DFT results

1. Cd5SSeTe3 [#8], neutral Se self-interstitial, 30-atom supercell: r2SCAN largest shift of a host atom 1.161 Å
2. (0001) Nb2V3Mo2 surface [#166], film thickness 12.5 Å: r2SCAN surface energy 2.9 J/m2
3. BaCa2ZnSe4 [#63], neutral vacant Zn site, 32-atom supercell: r2SCAN mean outward shift of the defect site's first shell of neighbours 0.045 Å, largest shift of a host atom 0.151 Å
4. (1 1 0) Co2GaAl surface [#225], film thickness 4.0 Å: r2SCAN (remark: doubtful: it includes the strain energy of another functional's geometry) surface energy 1.9 J/m2
5. Ti3Ta2NbRu6 [#99], neutral vacant Ta site (next to 8 Ru, 4 Ta and 2 Ti), vs. pure elements, 24 atoms/cell: r2SCAN defect formation energy 1.2 eV
6. InSiTe3, neutral vacant In site in a sheet, 30-atom supercell: HSEsol (remark: doubtful: the run may have ended in a false, metastable or unconverged electronic or spin state) ionization energy 5.8 eV
7. NbAu2 [#139]: PBEsol shear modulus (Hill average) 53.27 GPa, Young's modulus (Hill average) 146.0 GPa, elastic constant C11 233.5 GPa, elastic constant C12 157.1 GPa, elastic constant C13 166.2 GPa, elastic constant C33 247.8 GPa
8. (0 1 0) AuCoS2 surface [#13], film thickness 9.9 Å: PBEsol work function 5.1 eV
9. rutile VO2 [#136]: PBEsol net moment 0.3 μB/atom
10. beta-TeO3: r2SCAN+SOC calculated widest gap near the Fermi level 1.906 eV, calculated gap between filled and empty levels 1.906 eV; vs experiment: band gap 3.25 eV (VF3-type rhombohedral (phase I, beta-TeO3), powder)
11. Eu2SiS4 [#11]: PBEsol+U largest spin moment on one atom 6.741 μB
12. Ga4TeS3 [#156], neutral Te-on-S antisite (site 1 of 3), vs. pure elements, 32 atoms/cell: LDA (remark: doubtful: it includes the strain energy of another functional's geometry) defect formation energy 0.8 eV
13. (1 0 0) BaDy2NiO5 surface [#71], film thickness 3.7 Å: MACE-MPA-0 (machine-learned potential) surface energy 1.0 J/m2
14. Zr6GaBi2 [#189]: rev-vdW-DF2 (remark: doubtful: it includes the strain energy of another functional's geometry) energy of formation -0.4 eV/atom
15. C3N [#65], neutral vacant C site (site 1 of 2), 32-atom supercell: HLE16 net spin moment of the cell 2.001 μB
16. MgAl2Se4 [#166], 2D sheet, 2 monolayers: HLE17 hole mass (harmonic mean over directions) 0.757 m_e